DFT results

With vdW-DF-C09, we obtain for AgAsCl4 [No. 2] a DOS within ~0.2 eV of E_F of 0.743 states/eV per atom.
Calculations on CoPdTe4 [No. 10] (biaxial ε_∥ = -2.4%, (001) plane) with DFT (r2SCAN) yield a DOS within ~0.2 eV of E_F of 0.337 states/eV per atom.
With DFT-PBEsol, we obtain for Ni3Pd [No. 225] (P = 6 GPa) a net magnetization of 0.47 μ_B/atom. Experimentally, Ni0.75Pd0.25 (alloy, Fm-3m) at ambient pressure has a saturation moment per atom of 0.59 μB.
With DFT-PBEsol, we obtain for Na2Ag2SeTe [P4mm] a ΔH_f of -0.55 eV per atom.
Calculations on a 2D form of InSe with hybrid DFT (HSE06) yield a calculated energy band gap of 2.24 eV.
With DFT (r2SCAN), we obtain for Ag2Cd [No. 139] a DOS within ~0.2 eV of E_F of 0.272 states/eV per atom.
With DFT-PBE, we obtain for B2NP [No. 115] (Pm-ordered, unlike-pair fraction 67%) a mass per unit volume of 3.154 g cm⁻³ and an average nearest-neighbor distance of 1.740 Å.
Calculations on Au3Mg [Pm-3m] with WC yield an atomic volume of 17.2 Å3/atom. Experimentally, Au3Mg (Cmcm) has a volume of 16.92 Å³/atom (diffraction).
With DFT-PBE, we obtain for HfV2C2Si [P3m1] (-1.2% biaxial strain in the (0001) plane) a lattice strain perpendicular to the (0001) planes of 1.205 %.
With SevenNet-0 (machine-learned potential), we obtain for trirutile-type MgO6Ta2 (P = 4 GPa) an atomic volume of 11.5 Å3/atom. As measured, MgO6Ta2 (P42/mnm) at ambient pressure has a volume of 11.38 Å³/atom (diffraction).
Calculations on BaClF [No. 216] with DFT (LDA) yield an atomic volume of 25.5 Å3/atom. Experimentally, BaClF (P4/nmm) has a volume of 23.25 Å³/atom (diffraction).
With mBJ, we obtain for Ga2Al4As3Sb3 [Cm] (+1.5% biaxial strain in the (100) plane) a harmonic mean of the directional hole effective masses of 0.232 m₀.
Calculations on ordered BaZr0.5Ti0.5O3 [No. 99] (biaxial ε_∥ = -3.6%, (001) plane) with DFT-PBE yield a calculated energy band gap of 1.84 eV. As measured, unstrained BaZr0.5Ti0.5O3 (alloy, Pm-3m) has a band gap of 3.3 eV (diffuse reflectance).
With DFT-PBEsol, we obtain for N7Sc5Y2 [No. 166] (biaxial ε_∥ = -1.5%, (0001) plane) an atomic volume of 11.8 Å3/atom.
With DFT-PBEsol, we obtain for AgCuO [No. 95] (in the InCuO lattice) (remark: doubtful: the gap is so narrow that the bands may be crossed or inverted) a calculated E_g^dir of 0.033 eV.
Calculations on rock-salt AgBr [Fm-3m] (started as rocksalt) with r²SCAN+D3(BJ)+SOC yield a bulk elastic modulus of 49 GPa. As measured, it has a bulk modulus of 40.6 GPa.